DFT results

compound & symmetry & system & measured & functional & remark & highest phonon wavenumber at q = 0 (without LO–TO splitting) [1/cm] \\
\hline
Ni3Si & Pm-3m & - & - & DFT-PBEsol & without LO-TO splitting & 337 \\
alpha-B & - & - & - & DFT-PBEsol & without LO-TO splitting & 1185 \\
ordered Sc$_{0.5}$Al$_{0.5}$N & P$\bar{4}$m2 & biaxially strained by -2.4% in the (001) plane & - & DFT-PBEsol & without LO-TO splitting & 686 \\
rock-salt ScAs & Fm$\bar{3}$m & biaxially strained by +1.2% in the (001) plane & - & MACE-MPA-0 (machine-learned potential) & without LO-TO splitting & 226 \\
RuGa & Pm$\bar{3}$m & constrained to the RuSi lattice & - & DFT-PBEsol & without LO-TO splitting & 269 \\
B2 MgSc & Pm$\bar{3}$m & - & - & PET-OMAD-S (machine-learned potential) & without LO-TO splitting & 258 \\
TaWMoRh & F$\bar{4}$3m & - & - & DFT-PBEsol & without LO-TO splitting & 221 \\
rock-salt NbC & Fm$\bar{3}$m & +2.4% axial strain along [110] at fixed cross-section & unstrained NbC (Fm-3m): zone-centre TO phonon = 17 THz (zone-centre optical mode, TO and LO not distinguished) & PET-OMAD-S (machine-learned potential) & without LO-TO splitting & 522 \\
TaVN & P4/nmm & - & - & PET-OMAD-S (machine-learned potential) & without LO-TO splitting & 575 \\
TaIr2Al & P4/mmm & - & - & MACE-MPA-0 (machine-learned potential) & without LO-TO splitting & 308 \\
L12 LaPd3 & Pm-3m & -1.2% biaxial strain in the (001) plane & - & DFT (r2SCAN) & without LO-TO splitting & 156 \\
B$_2$AsSb & P$\bar{4}$m2 & biaxially strained by +3.6% in the (001) plane & - & PBE+D4 & without LO-TO splitting & 636 \\
GaAl3Sb4 & P-4m2 & - & - & PET-OMAD-S (machine-learned potential) & without LO-TO splitting & 337 \\
Nb$_2$W$_2$C$_3$ & I4/mmm & - & - & DFT-PBEsol & without LO-TO splitting & 722 \\
W7Ta & P-4m2 & - & - & DFT-PBEsol & without LO-TO splitting & 262 \\
cubic CdS & F$\bar{4}$3m & under an applied pressure of 2 GPa & CdS (F-43m): highest zone-centre phonon = 246 cm⁻¹ (film, 4.1 nm, 100 K, in situ resonant Raman) & DFT-PBEsol & without LO-TO splitting & 248 \\